| Formula | Symmetry | System | Method | Remark | Result | lab value |
|---|---|---|---|---|---|---|
| AsGaAl2N4 | Pm | - | DFT-LDA | - | mean atomic volume 11.2 A^3/atom | - |
| FeCrCl4 | Cm | biaxially strained by +2.4% in the (001) plane | rev-vdW-DF2 | - | density of electronic states g(E) within roughly 0.2 eV on either side of the Fermi level 0.683 states/eV per atom; spin polarisation in the vicinity of the Fermi level -49.90 %; largest local spin magnetic moment μ_spin 3.610 μ_B; total energy per atom referenced to zero strain 5.609 meV per atom; average in-plane stress (tensile positive) 1.803 GPa | - |
| Zn2AsBr | R3m | - | PBE+rVV10L | - | mean atomic volume 25.9 A^3/atom | - |
| cubic CaTiO3 | Pm-3m | at 4 GPa | rigid-ion Morse (force field) | - | mean atomic volume 11.2 A^3/atom | CaTiO3 (Pnma) at ambient pressure: volume = 11.17 Å³/atom (298 K, diffraction) |
| AlIn2P2As | P3m1 | at the lattice parameters of Ga2AlP2As | MS2 | - | hole effective mass m_h* harmonically averaged over directions 0.247 m_e | - |
| AlNi2Mo | Fm-3m | - | MACE-MPA-0 (machine-learned potential) | - | C11 183.7 GPa; C12 194.3 GPa; C44 77.74 GPa | - |
| VSi2C3 | P3m1 | - | GGA-PBE | doubtful: the average over energy may be far from the value at the Fermi level itself, and can even change the other way | density of electronic states g(E) within roughly 0.4 eV on either side of the Fermi level 0.270 states/eV per atom | - |
| Hf3TiO8 | Cmmm | - | GGA-PBEsol | doubtful | hole effective mass m_h* harmonically averaged over directions 0.659 m_e | - |
| Ge3C | P3m1 | - | GGA-PBEsol | - | ρ 5.580 g/cm3; mean distance to the closest neighbouring atom 2.146 Å; unit-cell edge length a 3.613 Å; c 12.11 Å; average C-site bond length (4 nearest neighbors) 2.121 Å | - |
| InAsSTe2 | - | sheet | GGA-PBEsol | - | mean distance to the closest neighbouring atom 2.741 Å; thickness d from the bottommost to the topmost atom 6.596 Å; unit-cell edge length a 3.988 Å; average As-site bond length (3 nearest neighbors) 2.561 Å | - |
| NiPd2CoGe4 | Pm | ε_[001] = +0.75%, uniaxial | optB88-vdW | - | density of electronic states g(E) within roughly 0.2 eV on either side of the Fermi level 0.316 states/eV per atom | - |
| ZnCd6S7 | Cm | under +3.38% shear between [100] and [010] | GGA-PBEsol | - | electron effective mass 0.12 m_e | - |
| Eu5Cl2Br8 | P4/n | - | PBE+U | - | largest local spin magnetic moment μ_spin 6.740 μ_B | - |
| NbLuSe4 | P-6m2 | - | LDA (VWN) | - | density of electronic states g(E) within roughly 0.2 eV on either side of the Fermi level 1.068 states/eV per atom | - |
| InBi2CuSe5 | P3m1 | - | GGA-PBE | doubtful: it includes the strain energy of another functional's geometry | enthalpy of formation -0.32 eV/atom | - |
| w-BN | P63mc | +1% biaxial strain in the (11-20) plane | non-SCC DFTB (tight binding) | - | mean atomic volume 6.5 A^3/atom | unstrained BN (F-43m): volume = 5.91 Å³/atom (diffraction) |
| SnIn6ZnN8 | P3m1 | - | DFT-LDA | doubtful: it includes the strain energy of another functional's geometry | enthalpy of formation -0.31 eV/atom | - |
| rock-salt magnesium selenide | - | biaxially strained by -1.2% in the (111) plane | GGA-PBEsol | - | total energy per atom referenced to zero strain 2.645 meV per atom; average in-plane stress (tensile positive) -1.729 GPa | - |
| Al2AsSb | Pmm2 | - | SevenNet-0+D3(BJ) (machine-learned potential) | without LO-TO splitting | maximum zone-center phonon frequency (no LO-TO splitting) 336 cm-1 | - |
| WNbO5 | Amm2 | - | WC | doubtful | density of electronic states g(E) within roughly 0.4 eV on either side of the Fermi level 0.356 states/eV per atom | - |
| Ti2NiPt3Si2 | Pm | - | SevenNet-l3i5 (machine-learned potential) | without LO-TO splitting | maximum zone-center phonon frequency (no LO-TO splitting) 355 cm-1 | - |
| PtZrS2Se2 | P3m1 | under +2.25% shear between [0001] and [1-100] | HSE06 hybrid DFT | - | theoretical E_g^dir 1.184 eV | - |
| GaAlBN3 | P3m1 | - | AM05 | - | theoretical band gap 2.78 eV | - |
| tantalum pentoxide (Ta2O5) | Pmmn | ε_[001] = +3%, uniaxial | GGA-PBEsol | - | mean atomic volume 14.1 A^3/atom | unstrained Ta2O5 (Pmmm): volume = 12.73 Å³/atom (diffraction) |
| Au2Li7N3 | R-3m | - | DFT-LDA | - | mean atomic volume 11.2 A^3/atom | - |
| Ga | Cmce | +2% uniaxial strain along [010] | GGA-PBEsol | - | average transverse strain -0.446 % | - |
| cubic BaTiO3 | Pm-3m | - | r2SCAN meta-GGA | - | enthalpy of formation -3.45 eV/atom | BaTiO3 (P4mm): formation enthalpy = -1659.8 kJ/mol, or -3.4405 eV/atom (298 K) |
| Ge2SiN4 | Pm | +1% uniaxial strain along [010] | DFT-LDA | - | theoretical band gap 3.06 eV | - |
| MnSiO4 | Cmmm | (001) plane strained biaxially by +1%, remaining dimensions unchanged | GGA-PBE | - | largest local spin magnetic moment μ_spin 2.568 μ_B; total energy per atom referenced to zero strain 2.440 meV per atom; average in-plane stress (tensile positive) 4.980 GPa | - |
| Ta3HfO8 | R-3 | P = 4.5 GPa | GGA-PBEsol | - | unit-cell edge length a 7.258 Å; c 8.378 Å; ρ 11.07 g/cm3; mean distance to the closest neighbouring atom 2.028 Å; minimum first-shell distance around Ta 2.005 Å; maximum distance from Ta to its first-shell neighbors 2.095 Å | - |
| 1T-RhTe2 | P-3m1 | - | GGA-PBE | - | mean atomic volume 26.2 A^3/atom | RhTe2 (Pa-3): volume = 22.27 Å³/atom (diffraction) |
| Mo3NbSi3Ge | Pm | - | GGA-PBEsol | - | mean atomic volume 15.1 A^3/atom | - |